Simulation summary

- rhombohedral intermetallic MnCo₂Zn₂ (space group No. 166): r²SCAN V/N 12.2 Å^3/atom
- HfTi2NiPd3As4 (space group Pm): r²SCAN V/N 16.5 Å^3/atom
- Ir2PdZn6 (space group P-31m): r²SCAN V/N 13.7 Å^3/atom
- ScTi3Zn4 (space group P4/mmm): r²SCAN V/N 16.2 Å^3/atom
- rhombohedral lanthanum palladium boride (LaPd₆B) (space group No. 166): r²SCAN V/N 17.3 Å^3/atom
- Y2Pd3Si5 (space group Ibam): r²SCAN V/N 16.9 Å^3/atom
- Zr5Ru4Ir (space group P4/mmm): r²SCAN V/N 17.4 Å^3/atom
- hexagonal intermetallic ZrMn₆Sn₆ (space group No. 191): r²SCAN V/N 18.8 Å^3/atom
- monoclinic copper chloride (CuCl₅) (space group No. 10): r²SCAN+rVV10 V/N 23.4 Å^3/atom
- monoclinic intermetallic LaNiZn (space group No. 12): r²SCAN V/N 19.9 Å^3/atom
- orthorhombic strontium tin sulfide (Sr₃Sn₂S₇) (space group No. 55): r²SCAN V/N 24.7 Å^3/atom
- rhombohedral lanthanum nickel boride (La₃Ni₇B₂) (space group No. 166): r²SCAN V/N 14.1 Å^3/atom
- triclinic C₄H₅N₃S (space group No. 2): r²SCAN+rVV10 V/N 10.3 Å^3/atom [observed: volume = 10.78 Å³/atom (113 K, diffraction)]
- Ba4GaGe3 (space group Pmm2): r²SCAN V/N 33.7 Å^3/atom
- orthorhombic intermetallic Mn₂NiRh₅ (space group No. 55): r²SCAN V/N 13.3 Å^3/atom
- hexagonal PbAt₂ (space group No. 186): r²SCAN+rVV10 V/N 44.5 Å^3/atom
- tetragonal intermetallic Sr₂Pd₃AgAl₄ (space group No. 115): r²SCAN V/N 20.5 Å^3/atom
- orthorhombic CdCl₂·H₂O (space group No. 63): r²SCAN+rVV10 V/N 16.1 Å^3/atom
- tetragonal intermetallic V₅Ru₂Rh (space group No. 139): r²SCAN V/N 13.4 Å^3/atom
- monoclinic C₃H₂CuN₇ (space group No. 14): r²SCAN+rVV10 V/N 9.8 Å^3/atom [observed: volume = 10.47 Å³/atom (296 K, diffraction)]
- trigonal potassium osmium fluoride (K₂OsF₆) (space group No. 164): r²SCAN V/N 14.7 Å^3/atom
- trigonal calcium rhodium phosphide (CaRh₂P₂) (space group No. 164): r²SCAN V/N 17.6 Å^3/atom
- cubic intermetallic MnCoRhZn (space group No. 216): r²SCAN V/N 12.9 Å^3/atom
- nordgauite (MnAl₂(PO₄)₂F₂·5H₂O): r²SCAN+U V/N 9.4 Å^3/atom
- Ni3Nb(PO4)4 (space group Pm): r²SCAN+U V/N 11.4 Å^3/atom
- triclinic Au₅Si₂Bi₂ (space group No. 2): r²SCAN V/N 21.7 Å^3/atom
- BaLa4In5 (space group P4/mmm): r²SCAN V/N 32.4 Å^3/atom
- cubic intermetallic Pt₂ZrIn (space group No. 225): r²SCAN V/N 18.1 Å^3/atom
- tetragonal magnesium indium aluminum oxide (MgInAlO₄) (space group No. 91): r²SCAN V/N 10.8 Å^3/atom
- monoclinic thallium dysprosium actinium telluride (Tl₃Dy₂AcTe₆) (space group No. 12): r²SCAN+rVV10 V/N 35.8 Å^3/atom
- orthorhombic intermetallic ScFeCo (space group No. 74): r²SCAN V/N 14.2 Å^3/atom
- orthorhombic scandium aluminum boride (Sc₃AlB₄) (space group No. 47): r²SCAN V/N 12.2 Å^3/atom